Crystal; Symmetry; Case; Method; Remark; Result; experiment
MnPtS2; P-3m1; -; LDA; not the ground state; "N(E) within ~0.4 eV of EF 0.719 states/eV per atom; maximum local spin moment 2.238 Bohr magnetons"; -
Hf2SnGeO8; Immm; (100) plane strained biaxially by -0.5%; r²SCAN; -; "a-axis lattice constant 6.271 angstrom; b-axis length 6.625 angstrom; lattice constant c 6.676 angstrom; density ρ 8.098 g/cc; ⟨dNN⟩ 1.964 angstrom; shortest Hf–neighbor distance in the first coordination shell 2.048 angstrom"; -
Ga6AlInP8; Pm; +1.6% uniaxial strain along [010]; GLLB-SC; -; me* 0.17 m₀; -
HfGeSi4N8; R3m; (10-10) plane strained biaxially by -3%; PBE0@PBE; -; calculated Eg 3.4 eV; -
SnS (tin monosulfide); Pnma; -; PBEsol; -; bulk elastic modulus 38 GPa; bulk modulus = 36.6 GPa (synchrotron powder XRD under pressure)
HfSSe; -; sheet, +0.75% biaxial strain in its plane; PBE; without LO-TO splitting; ω_max(Γ) 298 cm⁻¹; -
Fe3AuAlB7; Pm; -; PET-OMat-S (machine-learned potential); -; average volume per atom 9 Å3/atom; -
GeSe (germanium selenide); -; 2D sheet; HSE06; -; ionization potential 4.8 eV; -
Cr2Te3 (chromium(III) telluride); R-3; -; LDA; without LO-TO splitting; ω_max(Γ) 243 cm⁻¹; -
YSc4N5; C2/m; -; PBE0; -; calculated Eg 1.6 eV; -
TaMoIn6; P4/mmm; (100) plane strained biaxially by +1.5%; PBE+rVV10L; -; maximum local spin moment 1.027 Bohr magnetons; -
GaPO4 (gallium phosphate); C2221; +1.6% [010] uniaxial strain, lateral dimensions fixed; PBEsol; -; "elastic strain energy 0.434 meV/atom; uniaxial stress σ (positive in tension) 0.579 GPa"; -
Ba2AuGaBr8; P4mm; -; PBE+D3(BJ); -; "density ρ 5.104 g/cc; ⟨dNN⟩ 2.830 angstrom; a-axis lattice constant 5.180 angstrom; lattice constant c 14.31 angstrom; average distance from the Br site to its first coordination shell 3.272 angstrom"; -
NbC (niobium carbide); P-6m2; -; SCAN; -; "N(E) within ~0.2 eV of EF 0.803 states/eV per atom; average vF 3.726 10⁵ m/s"; -
PbTi2SiO6; P4mm; -; MACE-MPA-0 (machine-learned potential); -; lowest ω_opt(Γ) (< 0 if imaginary) -119.5 cm⁻¹; -
VMoGeSi3; Amm2; -; r²SCAN; -; "density ρ 6.252 g/cc; ⟨dNN⟩ 2.576 angstrom; a-axis lattice constant 4.524 angstrom; b-axis length 4.530 angstrom; lattice constant c 7.875 angstrom; mean distance between the vanadium site and the 10 closest atoms 2.609 angstrom"; -
RuPtNi2Al8; C2; -; r²SCAN; doubtful: it includes the strain energy of another functional's geometry; ΔHf -0.5 eV/atom; -
NbW; Cmmm; under uniaxial strain of +1.5% in the [010] direction; r²SCAN; -; "N(E) within ~0.2 eV of EF 0.641 states/eV per atom; average vF 7.355 10⁵ m/s; elastic strain energy 1.329 meV/atom; uniaxial stress σ (positive in tension) 1.784 GPa"; -
cinnabar (mercury sulfide); P3221; (10-10) plane strained biaxially by -0.75%; HSE06@PBE; -; calculated Eg 1.9 eV; unstrained HgS (P3121): band gap = 2.1 eV (red form)
PtPdSe2S2; -; 2D sheet; r²SCAN; doubtful; ionization potential 5.9 eV; -
NbWCo6; P-6m2; ferromagnetic configuration; PBE; -; ΔHf -0.1 eV/atom; -
InAuO; Cmme; under 1.5 GPa pressure; PBE; doubtful; N(E) within ~0.2 eV of EF 0.071 states/eV per atom; -
VSSe; -; 2D sheet, biaxial in-plane strain ε = -0.5%; PBE; doubtful; ionization potential 5.8 eV; -
Na2Te3; Cmce; -; PBEsol; -; "density ρ 4.706 g/cc; ⟨dNN⟩ 3.083 angstrom; a-axis lattice constant 8.208 angstrom; b-axis length 10.46 angstrom; lattice constant c 7.050 angstrom; average distance from the Te site to its first coordination shell 2.993 angstrom"; -
SiGe7; Pmm2; -; PBEsol; -; lowest ω_opt(Γ) (< 0 if imaginary) 71.27 cm⁻¹; -
GaAl2N3; P3m1; -; PBE0@PBE; -; calculated Eg^dir 4.971 eV; GaAl2N3 (alloy, P63mc): band gap = 4.87 eV (film, optical transmittance and reflectance)
GeSi6C; Pm; +2% biaxial strain in the (010) plane; PBEsol; doubtful; N(E) within ~0.2 eV of EF 0.122 states/eV per atom; -
MnMoN2; P-6m2; -; MACE-MPA-0 (machine-learned potential); not the ground state; "polycrystalline shear modulus in the Voigt-Reuss-Hill approximation 169.1 GPa; Hill Young's modulus EH 418.8 GPa; elastic modulus C11 480.9 GPa; elastic modulus C12 142.9 GPa; elastic modulus C13 133.2 GPa; elastic modulus C33 636.8 GPa"; -
vacancy-ordered double perovskite cesium hexachlorotitanate; -; under 6 GPa pressure; r²SCAN; -; "a-axis lattice constant 9.572 angstrom; density ρ 3.987 g/cc; ⟨dNN⟩ 2.563 angstrom; shortest Cs–neighbor distance in the first coordination shell 3.385 angstrom; maximum first-shell Cs–neighbour separation r_max 3.385 angstrom; volume change -20.09 %"; Cs2TiCl6 (Fm-3m) at ambient pressure: a = 10.24 Å, density = 3.28 g/cm³ (298 K)
Cd2SbCl; R-3m; -; r²SCAN; -; ΔHf -0.4 eV/atom; -
GeSnO4; Cmmm; -; PBE; doubtful; low-frequency dielectric constant 15; -
In2PAs; P-4m2; +3% biaxial strain parallel to (001), zero out-of-plane strain; PET-OMAD-S (machine-learned potential); -; lowest ω_opt(Γ) (< 0 if imaginary) 61.70 cm⁻¹; -